{"compound": "inverse trirutile Mn2TeO6", "space_group": "P4_2/mnm", "system": "-3% [110] uniaxial strain", "method": "PBEsol", "net magnetic moment [μB/atom]": 0.67}
{"compound": "ZrTa3Si4", "space_group": "Cmc2_1", "method": "r2SCAN", "volume [Å³/atom]": 15.7}
{"compound": "Hf2ZrS6", "system": "sheet", "method": "PBE", "ionization energy [eV]": 6.35}
{"compound": "barium aluminum tantalate", "space_group": "P4/mmm", "method": "r2SCAN", "theoretical band gap [eV]": 1.19}
{"compound": "CoPd", "space_group": "P3m1", "method": "PBE", "density of states within about 0.2 eV of the Fermi level [states/eV per atom]": 1.203, "spin polarisation near the Fermi level [%]": -64.47, "largest spin moment on one atom [μB]": 1.993, "experimental value": "CoPd (alloy, Fm-3m): ordered moment 2 μB (for Co, neutron diffuse scattering)"}
{"compound": "Hf5SnN6", "space_group": "C2/m", "system": "+2.4% equibiaxial strain in (010)", "method": "MACE-MPA-0 (machine-learned potential)", "energy relative to the unstrained cell [meV/atom]": 9.715, "mean in-plane stress, positive in tension [GPa]": 5.393}
{"compound": "defect chalcopyrite cadmium gallium telluride", "system": "+1.5% [001] uniaxial strain, lateral dimensions fixed", "method": "HSE06@PBE", "theoretical smallest direct gap [eV]": 1.615}
{"compound": "HfMoCN", "space_group": "P3m1", "system": "+3% equibiaxial strain in (0001)", "method": "TPSS", "theoretical band gap [eV]": 0.00}
{"compound": "FeAs", "space_group": "P63/mmc", "method": "PBEsol", "remark": "not the ground state", "net magnetic moment [μB/atom]": 0.42}
{"compound": "wurtzite zinc oxide", "space_group": "P6_3mc", "system": "under 2 GPa pressure", "method": "PET-OMAD-S (machine-learned potential)", "volume [Å³/atom]": 11.7, "experimental value": "ZnO (P63mc) at ambient pressure: volume 11.90 Å³/atom (293 K, diffraction)"}
{"compound": "TiMn2 Laves phase", "system": "-2.4% equibiaxial strain in (0001)", "method": "PBE", "net magnetic moment [μB/atom]": 0.17}
{"compound": "Hf2TiVO8", "space_group": "Cm", "system": "-1% equibiaxial strain in (100)", "method": "r2SCAN", "net magnetic moment [μB/atom]": 0.08}
{"compound": "TiMoSe4", "space_group": "P-6m2", "system": "+1.5% [0001] uniaxial strain", "method": "optB86b-vdW", "theoretical band gap [eV]": 0.00}
{"compound": "MoRu3", "space_group": "Pm-3m", "method": "PBE", "bulk modulus [GPa]": 303}
{"compound": "ErHf2Zr", "space_group": "Pmm2", "method": "PET-OMat-S (machine-learned potential)", "lowest optical phonon at the zone centre (negative if imaginary) [cm⁻¹]": 76.45}
{"compound": "In3GaN4", "space_group": "P-43m", "system": "+0.75% equibiaxial strain in (001)", "method": "PBEsol", "volume [Å³/atom]": 14.5}
{"compound": "KNi2Se2", "space_group": "I4/mmm", "system": "+2% equibiaxial strain in (001)", "method": "r2SCAN", "remark": "without LO-TO splitting", "highest zone-center phonon frequency [cm-1]": 220}
{"compound": "GeSi5", "space_group": "P3m1", "method": "r2SCAN", "bulk modulus [GPa]": 93}
{"compound": "ZrHf2C2N", "space_group": "P3m1", "system": "same cell size and shape as TiHf2C2N", "method": "PBEsol", "mean distance to the nearest neighbour [Å]": 2.225, "mean distance from the Zr site to its 6 nearest neighbours [Å]": 2.247}
{"compound": "CdZn3O4", "space_group": "Cm", "system": "+1% biaxial strain in the (100) plane", "method": "MACE-MPA-0 (machine-learned potential)", "energy relative to the unstrained cell [meV/atom]": 1.372, "mean in-plane stress, positive in tension [GPa]": 1.620}
{"compound": "NaBa3BiO6", "space_group": "R-3c", "system": "-2% uniaxial strain along [1-100]", "method": "LDA", "volume [Å³/atom]": 16.6}
{"compound": "rock salt lead telluride", "method": "PET-OMat-S (machine-learned potential)", "volume [Å³/atom]": 35.5, "experimental value": "volume 33.36 Å³/atom (120 K, diffraction)"}
{"compound": "WRuSi", "space_group": "P-62m", "method": "PET-OMat-S (machine-learned potential)", "lowest optical phonon at the zone centre (negative if imaginary) [cm⁻¹]": 85.61}
{"compound": "In2SeS", "space_group": "P-6m2", "method": "PBE+D3(BJ)", "elastic constant C13 [GPa]": 12.83, "elastic constant C33 [GPa]": 37.64, "elastic constant C44 [GPa]": 9.15, "Poisson's ratio (Hill average)": 0.275}
{"compound": "NaLaZr2O6", "space_group": "P4/mmm", "system": "at 4 GPa", "method": "r2SCAN", "mean electron effective mass [m_e]": 0.62}
{"compound": "lead zirconate", "space_group": "Amm2", "method": "PBEsol", "theoretical smallest direct gap [eV]": 2.827}
{"compound": "SiSn", "space_group": "P63/mmc", "method": "PBE", "remark": "doubtful: it includes the strain energy of another functional's geometry", "formation energy [eV/atom]": 0.41}
{"compound": "LiReSbBi", "space_group": "I4/mmm", "method": "PW91", "density of states within about 0.2 eV of the Fermi level [states/eV per atom]": 0.703, "spin polarisation near the Fermi level [%]": 10.58}
{"compound": "NbMnCoAl", "space_group": "F-43m", "system": "-1.5% equibiaxial strain in (001)", "method": "PBEsol", "energy relative to the unstrained cell [meV/atom]": 7.572, "mean in-plane stress, positive in tension [GPa]": -6.285}
{"compound": "GaAlN2", "space_group": "P3m1", "method": "PW91", "remark": "doubtful: it includes the strain energy of another functional's geometry", "formation energy [eV/atom]": -0.98}
{"compound": "AgAl3", "space_group": "I4/mmm", "method": "PET-MAD-S 1.6 (machine-learned potential)", "volume [Å³/atom]": 16.1}
{"compound": "K2Fe21C6", "space_group": "Fm-3m", "method": "PBE", "largest spin moment on one atom [μB]": 2.490}